With r2SCAN, we obtain for LuPd2Sb (lutetium palladium antimonide) in Fm-3m (remark: doubtful: the cell is unstable against strain in DFT) a C11 of 109.3 GPa, a C12 of 129.8 GPa and a C44 of 49.61 GPa. With HSE06, we obtain for CdSr2O3 (cadmium strontium oxide) in C2/m a computed bandgap of 3.54 eV. With evGW0@r²SCAN, we obtain for Ag2GeS3 in Cmc2_1 (biaxially strained by +2.4% in the (100) plane) a computed bandgap of 1.56 eV. In experiments on unstrained Ag2GeS3 (Cmc21), the band gap is 1.98 eV (optical absorption edge). Calculations on GeS2 in I-42d (uniaxial ε_[001] = +3%, ε_⊥ = 0) with HSE06 yield a computed minimum direct band gap of 3.811 eV, a strain energy of 2.871 meV atom⁻¹ and an axial stress under uniaxial loading (tensile positive) of 1.246 GPa. Calculations on HfGe7N8O4 in Imm2 with HSE06 (remark: doubtful) yield a formation energy of -0.51 eV per atom. With MACE-MPA-0 (machine-learned potential), we obtain for LiLuPdGe (lithium lutetium palladium germanide) in F-43m a B_0 of 102 GPa. Calculations on SrCu2S2 in I4/mmm with PET-OMAD-S (machine-learned potential) yield a B_0 of 77 GPa. With r2SCAN, we obtain for the Ta-Ti compound TaTi2 in Fd-3m a B_0 of 138 GPa. Calculations on Pb4SSe2Te in R3m with r²SCAN-L (remark: doubtful) yield an electron effective mass of 0.16 m₀. Calculations on MnB (manganese boride) in Cmcm (biaxially strained by -1.6% in the (010) plane) with HISS yield a computed bandgap of 0.00 eV. Experimentally, unstrained MnB (Pnma) has a band gap of 0 eV (a metal, no gap). With PBEsol, we obtain for C15 TiCr2 (+1.2% uniaxial deformation along [111]) a strain energy of 1.245 meV atom⁻¹ and an axial stress under uniaxial loading (tensile positive) of 2.700 GPa. Calculations on Sr2MgH6 (strontium magnesium hydride) in P-3m1 (+1% uniaxial deformation along [11-20]) with HSE06 yield a computed minimum direct band gap of 4.087 eV, a strain energy of 0.290 meV atom⁻¹ and an axial stress under uniaxial loading (tensile positive) of 0.877 GPa. With SevenNet-l3i5 (machine-learned potential), we obtain for Mg2Co2Si in P4/mbm a minimum optical phonon frequency ω_min at the Γ point (imaginary modes negative) of 58.02 cm^-1. Calculations on C4H4N6S2 in C2/c (4 GPa) with r²SCAN+rVV10 (remark: doubtful) yield an electron effective mass of 3.28 m₀. With r2SCAN, we obtain for Sr3Bi2 in R-3c an electron effective mass of 0.15 m₀. Calculations on the Ti-Zn-Rh compound Ti4ZnRh in P4/nmm (8 GPa) with r2SCAN yield a DOS near E_F (about ±0.4 eV) of 0.611 states/eV per atom. With GW (G₀W₀@r²SCAN), we obtain for BeCP2 in I-42d a computed bandgap of 1.92 eV. With HSE12, we obtain for NbMoSe4 in Pmmn a DOS near E_F (about ±0.4 eV) of 0.320 states/eV per atom. With PBEsol, we obtain for B20 CrGe in P213 (spins parallel) an average volume per atom of 13.0 A^3/atom. Calculations on LaAlRu2O6 in R3 with PBEsol+DMFT yield a maximum long-time d-shell magnetic moment in the paramagnetic phase of 0.184 Bohr magnetons and a highest instantaneous on-site magnetic moment of the d electrons of 1.306 Bohr magnetons. With r2SCAN, we obtain for MgZnTiO4 (magnesium zinc titanium oxide) in Cm a median of the optical transition energies of 6.728 eV. With LDA, we obtain for NaAg3HfTe4 in P-43m an average volume per atom of 30.2 A^3/atom. With rMS-RPBEl, we obtain for RuNi3Al4 in P4/mmm a formation energy of -0.72 eV per atom. Calculations on HgAl2Po4 in I-4 (biaxially strained by +1% in the (001) plane) with PBEsol yield an average volume per atom of 34.6 A^3/atom. With r2SCAN, we obtain for CoNi6Ga in P4/mmm a DOS near E_F (about ±0.2 eV) of 0.711 states/eV per atom, a spin polarisation near the Fermi level of -64.25 % and a maximum spin magnetic moment on a single atom of 2.086 Bohr magnetons. Calculations on Cd2Pb2SeTe3 in Fmm2 with PBEsol yield an electron effective mass of 0.27 m₀. Calculations on Y2InGa2P5 (yttrium indium gallium phosphide) in I4mm with MACE-MPA-0 (machine-learned potential) yield a minimum optical phonon frequency ω_min at the Γ point (imaginary modes negative) of -155.0 cm^-1. Calculations on C2H6Hg2O6S2 in C2/c (at 6 GPa) with r²SCAN+D3(BJ) (remark: doubtful) yield a min. Hg–1NN distance of 2.294 angstrom and a longest center-to-vertex distance in the Hg coordination polyhedron of 2.294 angstrom. Calculations on ScMnGe (scandium manganese germanide) in I4/mmm with r2SCAN yield a formation energy of -0.65 eV per atom. With PBEsol, we obtain for Ti4Ru5Al in P4/mmm an average volume per atom of 13.9 A^3/atom. Calculations on KBa2O6Br in R-3 with r2SCAN yield an electron effective mass of 0.66 m₀. With PET-OMat-S (machine-learned potential), we obtain for NbFe6Ge4Si2 in P6/mmm a formation energy of -0.27 eV per atom.